Calculated properties

## CdTe (cadmium telluride), -0.8% uniaxial strain along [110]
MACE-MPA-0 (machine-learned potential) results
strain energy per atom: 0.246 meV atom⁻¹
uniaxial stress (+ tensile, − compressive): -0.267 GPa

## Hf-Fe-Ir-In compound HfFeIrIn (F-43m, cubic), +1.2% biaxial strain in the (110) plane
hybrid DFT (HSE06) results
remark: doubtful
calculated band-gap energy: 0.68 eV

## Ti-Nb-Co compound TiNbCo₁₀ (C2/m, monoclinic)
DFT-PBEsol results
calculated band-gap energy: 0.00 eV

## Na₂PbBr₄ (sodium lead bromide) (Cmmm, orthorhombic)
DFT (r2SCAN) results
remark: without LO-TO splitting
ω_max(Γ): 174 cm-1

## Ga₈P₅Sb₃ (Pm, monoclinic)
PET-OMAD-S (machine-learned potential) results
volume per atom: 22.9 Å3/atom

## CdHgZn₂S₄ (cadmium mercury zinc sulfide) (I-42m, tetragonal), on the lattice of MgHgZn2S4
WC results
calculated minimum vertical band gap: 0.961 eV

## Ba4Te3S (Pm-3m)
evGW@r²SCAN results
calculated band-gap energy: 3.22 eV

## orthorhombic perovskite InYO₃, at 3 GPa
BLYP results
calculated minimum vertical band gap: 3.047 eV

## wurtzite AlAs (P6₃mc, hexagonal), -2.4% uniaxial strain along [0001]
hybrid DFT (HSE06) results
calculated minimum vertical band gap: 2.271 eV
experimental value: unstrained AlAs (zinc blende, F-43m): smallest direct gap 2.9 eV (photoresponse of surface barrier contact)

## TaAu4 (I4/m)
r²SCAN+rVV10 results
heat of formation: 0.01 eV/atom

## In₅NP₄ (R3m, rhombohedral), -1.5% uniaxial strain along [0001]
SevenNet-0 (machine-learned potential) results
remark: without LO-TO splitting
ω_max(Γ): 458 cm-1

## Ga2Al3N5 (Imm2)
DFT (r2SCAN) results
remark: without LO-TO splitting
ω_max(Γ): 788 cm-1

## Al2ScZn (F-43m)
hybrid DFT (HSE06) results
calculated band-gap energy: 0.00 eV

## Ni-Au-Pd compound NiAu₅Pd₂ (C222, orthorhombic)
PET-OMat-S (machine-learned potential) results
shear sound speed (polycrystalline): 1.400 km s⁻¹
θD from the mean sound velocity: 185.7 K

## Ta-V-W compound TaV₅W₂ (I4/mmm, tetragonal)
DFT (r2SCAN) results
average DOS within approximately ±0.2 eV of the Fermi level: 1.308 states/eV per atom

## HfTiSi (hafnium titanium silicide) (P4/nmm, tetragonal)
HISS results
average DOS within approximately ±0.2 eV of the Fermi level: 0.581 states/eV per atom

## Sr-Ag-In compound Sr₂Ag₃In (Cm, monoclinic), at 3 GPa
DFT (LDA) results
calculated band-gap energy: 0.00 eV

## Y₂PtO₂ (yttrium platinum oxide) (I4/mmm, tetragonal)
SevenNet-l3i5 (machine-learned potential) results
volume per atom: 18.1 Å3/atom

## SnGe₃Se₃Te (Pm, monoclinic), -2.4% biaxial strain in the (001) plane
rVV10 results
volume per atom: 26.6 Å3/atom

## FrLuS2 (P63/mmc)
PET-MAD-S 1.6 (machine-learned potential) results
lowest q = 0 optical phonon frequency ν_opt (minus sign if imaginary): 28.15 cm-1

## SrCa2PbTe3Se (Pm)
DFT-PBEsol results
average electron effective mass: 0.38 m_0

## Cu5InP (P4/mmm)
DFT (LDA) results
calculated band-gap energy: 0.00 eV

## MgCd₂ZnTe₄ (magnesium cadmium zinc telluride) (R3m, rhombohedral)
GAM results
θD from the mean sound velocity: 172.6 K

## Mg₄Sb₂O (I4/mmm, tetragonal)
DFT (LDA) results
elastic constant C33: 125.8 GPa
elastic constant C44: 27.58 GPa
Hill-averaged Poisson ratio: 0.286
longitudinal sound speed in the polycrystalline material: 5.069 km s⁻¹
shear sound speed (polycrystalline): 2.777 km s⁻¹
θD from the mean sound velocity: 349.0 K